Q: What does PET-OMat-S (machine-learned potential) give for Mo2RhCo (Pmmm, orthorhombic)?
A: The shear modulus (Hill average) is 111.7 GPa, the Young's modulus (Hill average) is 291.6 GPa, the Poisson's ratio (Hill average) is 0.305, the longitudinal speed of sound in a polycrystal is 6.136 km/s, the transverse speed of sound in a polycrystal is 3.248 km/s and the elastic Debye temperature is 449.9 K.

Task: estimate the r2SCAN result for HfZr2SnO8 (P-42m) (remark: without LO-TO splitting).
Answer: highest zone-center phonon frequency 729 cm⁻¹

Task: estimate the r2SCAN result for AgCuAl (Ama2).
Answer: computed band gap 0.00 eV

Task: estimate the PBEsol result for BaMg2InGa (I4mm, tetragonal).
Answer: formation energy -0.34 eV per atom

Task: estimate the r2SCAN result for Mg2ZnSeTe2 (I-4m2, tetragonal).
Answer: volume 29.5 Å³ per atom

Task: estimate the PBEsol result for SrHfNb2O8 (P-3m1, trigonal) (on the lattice of SrHfV2O8).
Answer: computed band gap 4.19 eV

Q: What does TM give for SrZn2Ag3 (P6/mmm, hexagonal) (on the lattice of SrMg2Ag3)?
A: The computed band gap is 0.00 eV.

Q: What does PBEsol give for 27R-silicon carbide (R3m, rhombohedral) (+3% uniaxial strain along [1-100]) (remark: without LO-TO splitting)?
A: The highest zone-center phonon frequency is 929 cm⁻¹.
When unstrained SiC (3-layer polytype, F-43m) is measured, the highest zone-centre phonon is 795 cm⁻¹ (Raman).